TlRbSe (space group F-43m), on the lattice of CsRbSe by DD-RSH-CAM → calculated band gap Eg 2.49 eV
TiNbRu2 (space group P4/mmm), +1.2% [100]/[001] shear strain by r2SCAN → lowest zone-centre optic mode frequency (negative when imaginary) 113.0 cm-1
Li3InMn4Sn4 (space group I4mm) by r2SCAN → net spin moment 1.31 μB per atom
Pb3SrNb2O9 (space group P-3m1) by LDA → me* 0.48 m0
Sc2VC2 (space group C2/c) by HSE06 → V/N 13.4 Å3/atom
TeSe2 (space group R-3m), biaxially strained by +3% in the (0001) plane by r2SCAN+D3(BJ) → strain along the (0001) plane normal -2.845 %
RbTl2NbSe4 (space group I-42m) by PBEsol → elastic constant C13 7.68 GPa, elastic constant C33 30.74 GPa, elastic constant C44 2.49 GPa, Poisson's ratio from the Hill-averaged bulk and shear moduli 0.380
AsNO (space group P3_2) by r2SCAN → V/N 13.2 Å3/atom
NiB (space group Cmcm), -4.5% uniaxial strain along [010] by HSE06 → DOS within ~0.2 eV of EF 0.196 states/eV per atom, mean Fermi velocity ⟨vF⟩ 6.427 10⁵ m/s, E(ε) − E(0) 21.10 meV/atom, tension-positive uniaxial stress -20.17 GPa
Al4PAs2Sb (space group Pmm2) by PBE0 → calculated band gap Eg 2.01 eV
TiPt2Se6 (space group P-3m1) by r2SCAN+D3(BJ) (remark: without LO-TO splitting) → highest Γ-point phonon frequency 293 cm-1
Pb5SSe2Te2 (space group R3m) by LDA (remark: doubtful: it includes the strain energy of another functional's geometry) → formation energy from the elements -0.47 eV atom⁻¹
SrRu2O6 (space group P-31m), biaxially strained by -4.5% in the (0001) plane by PBE0 (remark: doubtful) → calculated band gap Eg 0.96 eV; vs measured: unstrained SrRu2O6 (P-31m): band gap 0.4 eV (single crystal, 10 K, Ru L3 RIXS)
CuPdSn8 (space group C222) by PBEsol → bulk elastic modulus 65 GPa
CeHg (space group Pm-3m) by LDA → net spin moment 0.56 μB per atom
CuAu-ordered CuInS2 (space group P-4m2), +3% biaxial strain in the (100) plane by MACE-MPA-0 (machine-learned potential) → lowest zone-centre optic mode frequency (negative when imaginary) 64.72 cm-1